Computed values

orthorhombic ZnAlON (space group Pmn2$_{1}$) by DFT (r2SCAN) → volume 11.0 Å³/atom
mitrofanovite Pt$_{3}$Te$_{4}$ (space group R-3m) by rev-vdW-DF2 → volume 23.9 Å³/atom; vs measured: volume 23.21 Å³/atom (diffraction)
monoclinic InAsS (space group P2$_{1}$/m) by HSEsol → volume 21.3 Å³/atom
hexagonal Gd$_{2}$CI (space group P6$_{3}$/mmc) by DFT (r2SCAN) → volume 23.6 Å³/atom